First-principles data

crystal; space group; case; theory; remark; result; lab value
Al1 Ti1; Pm-3m; lattice fixed to that of ScAl; DFT (PBEsol); -; "mean distance to the nearest neighbour 2.896 Å; mean distance from the Ti site to its 8 nearest neighbours 2.896 Å"; -
Mo1 S1 Te1; R3m; -; PBE0@PBE; -; calculated smallest direct gap 2.693 eV; -
C2 Si1 Zr1; P63mc; -; HSE06@PBE; -; calculated band gap 1.08 eV; -
K1 La1 O6 Ti1 Zr1; P2/m; -; PBE+U; -; lowest optical phonon at the zone centre (negative if imaginary) -184.2 cm⁻¹; -
Ba1 O6 Pb1 Sn2; Amm2; ε_biax = +0.5% in the (001) plane; PET-OMAD-S+D3(BJ) (machine-learned potential); -; lowest optical phonon at the zone centre (negative if imaginary) -40.62 cm⁻¹; -
rutile ZnF2; P42/mnm; ε_biax = +1.6% in the (001) plane; PET-OMAD-S (machine-learned potential); without LO-TO splitting; top optical phonon 486 cm-1; unstrained ZnF2 (P42/mnm): highest zone-centre phonon = 522 cm⁻¹ (polarized Raman scattering at room temperature)
Fe3 Mn1 Ni4; P2/m; ε_biax = +1.5% in the (001) plane; AM05; -; "density of states within about 0.2 eV of the Fermi level 0.956 states/eV per atom; spin polarisation near the Fermi level 4.13 %; largest spin moment on one atom 2.509 μB"; -
Pb2 Se3 Sn1; P-3m1; lattice fixed to that of Pb2SnS3; DFT (PBE); -; bulk modulus 72 GPa; -
Ni2SSe; P-4m2; -; r2SCAN meta-GGA; -; calculated band gap 0.00 eV; -
rutile SnO2; P42/mnm; -; PET-MAD-S 1.6+D3(BJ) (machine-learned potential); -; volume 12.0 Å³/atom; volume = 11.97 Å³/atom (diffraction)
HfMn; P-6m2; -; DFT (PBEsol); not the ground state; net moment 1.47 μB/atom; -
Ag2 Al3 Co1; P3m1; magnetic ordering: ferromagnetic; DFT (PBEsol); -; "density of states within about 0.4 eV of the Fermi level 0.573 states/eV per atom; spin polarisation near the Fermi level -29.56 %; largest spin moment on one atom 1.062 μB"; -